First-principles data

HfSiO₄ (hafnium orthosilicate) (F-43m, #216) by LDA => cell volume per atom 22.8 Å³ per atom; vs observed: HfSiO4 (I41/amd): volume 10.73 Å³/atom (diffraction)
Zn₃S₂Se (Cm, #8), uniaxially strained by -1.6% along [100] by Stillinger-Weber (force field) => cell volume per atom 20.9 Å³ per atom
ordered InP₀.₂As₀.₈ (I-4, #82), (001) plane strained biaxially by -2% by r2SCAN+D3(BJ)-ATM => cell volume per atom 27.1 Å³ per atom
BaSr2Ti3O9 (P4/mmm) by rigid-ion Morse (force field) => cell volume per atom 12.3 Å³ per atom
LiAlSn₂O₆ (Pmm2, #25) by SevenNet-0 (machine-learned potential) => cell volume per atom 12.5 Å³ per atom
CdCl2-type nickel(II) chloride, 1.5 GPa by PBE+D3(BJ) => cell volume per atom 18.6 Å³ per atom; vs observed: NiCl2 (R-3m) at ambient pressure: volume 20.31 Å³/atom (diffraction)
body-centered cubic molybdenum by r2SCAN => cell volume per atom 15.7 Å³ per atom; vs observed: volume 15.57 Å³/atom (diffraction)
InS (P-6m2), -1.5% biaxial strain in the (0001) plane by PBE+D3(BJ) => cell volume per atom 25.5 Å³ per atom; vs observed: unstrained InS (Pnnm): volume 23.29 Å³/atom (diffraction)
SrSnS3 (Amm2) by PBE => cell volume per atom 25.5 Å³ per atom
ferroelectric lithium tantalate (R3c, #161) by PET-MAD-S 1.6 (machine-learned potential) => cell volume per atom 10.5 Å³ per atom; vs observed: volume 10.57 Å³/atom (293 K, diffraction)
Al3NPAs (P3m1), +2% biaxial strain in the (0001) plane by PBE => cell volume per atom 18.5 Å³ per atom
CdZnGeO₄ (Imma, #74) by MACE-MPA-0 (machine-learned potential) => cell volume per atom 11.9 Å³ per atom
MnCo4Ni3 (P-4m2), +3% biaxial strain in the (100) plane by PBEsol => cell volume per atom 10.8 Å³ per atom
Fe₂PtBC (Cmcm, #63) by PBE => cell volume per atom 9.9 Å³ per atom
MgCoO₂ (R-3m, #166), 2 GPa by PBEsol => cell volume per atom 9.1 Å³ per atom
Ta₂NbCo₉ (P-3m1, #164), (10-10) plane strained biaxially by -1% by PET-MAD-S 1.6 (machine-learned potential) => cell volume per atom 11.5 Å³ per atom
CaCO₃ (calcium carbonate) (Pnma, #62), (001) plane strained biaxially by +0.8% by SevenNet-0+D3(BJ) (machine-learned potential) => cell volume per atom 12.6 Å³ per atom; vs observed: unstrained CaCO3 (Pnma): volume 11.35 Å³/atom (diffraction)
Lu₄Ti₃O₁₂ (R-3, #148), 16 GPa by rev-vdW-DF2 => cell volume per atom 10.2 Å³ per atom
zinc-blende silicon carbide by PBE+D4 => cell volume per atom 10.3 Å³ per atom; vs observed: volume 10.35 Å³/atom (diffraction)
SnC (tin carbide) (P6₃mc, #186), (0001) plane strained biaxially by +1% by PBEsol => cell volume per atom 16.1 Å³ per atom
WMoO6 (P4cc) by SevenNet-0 (machine-learned potential) => cell volume per atom 14.4 Å³ per atom
Co₃Cu₃Sn₂ (R-3m, #166) by MACE-MPA-0 (machine-learned potential) => cell volume per atom 13.5 Å³ per atom
ordered GeS₀.₅Se₀.₅ (Pmn2₁, #31) by r2SCAN+rVV10 => cell volume per atom 22.4 Å³ per atom
LaZn₂Pt₃ (Cmmm, #65), uniaxially strained by -0.8% along [010] by PET-OMat-S (machine-learned potential) => cell volume per atom 18.5 Å³ per atom